* TaSi2 (P3112), Sn substituting for Ta, 1 in 9: DFT-r2SCAN lattice constant a 4.788 Å, lattice constant c 6.673 Å, mean distance from the doped site to its 10 nearest neighbours 2.829 Å, change in volume per atom 2.491 %
* ordered Rb0.5Na0.5MgBi (P4mm): DFT-r2SCAN lattice constant a 4.813 Å, lattice constant c 8.771 Å, density 4.699 g/cm³, mean distance to the nearest neighbour 3.179 Å, mean distance from Mg to its 4 nearest neighbours 2.986 Å
* KYSiS4 (P21), Zr_Y center, 1 of 4 replaced: DFT-r2SCAN lattice constant a 6.368 Å, lattice constant b 6.588 Å, lattice constant c 8.577 Å, mean distance from the doped site to its 7 nearest neighbours 2.743 Å, change in volume per atom -1.276 %
* TiTa2W3 (P4/mmm): DFT-r2SCAN lattice constant a 3.217 Å, lattice constant c 9.579 Å
* ScCuIn (P63/mmc): DFT-r2SCAN lattice constant a 4.500 Å, lattice constant c 6.397 Å, density 6.611 g/cm³, mean distance to the nearest neighbour 2.749 Å, shortest distance between two atoms 2.598 Å
* Hf2TiNi4Si4 (Immm): DFT-r2SCAN lattice constant a 3.817 Å, lattice constant b 6.264 Å, lattice constant c 12.47 Å
* orthorhombic silicon disulfide, Rh_Si center, doped with 6.25% rhodium: rVV10 lattice constant a 5.432 Å, lattice constant b 9.545 Å, lattice constant c 5.671 Å, mean distance from the doped site to its 4 nearest neighbours 2.262 Å, change in volume per atom 0.596 %
* pyroxene-type BiGaO3: DFT-r2SCAN lattice constant a 5.444 Å, lattice constant b 5.155 Å, lattice constant c 9.966 Å; vs experiment: a = 5.416, b = 5.133, c = 9.937 Å (time-of-flight neutron powder diffraction, on the paper's own axes)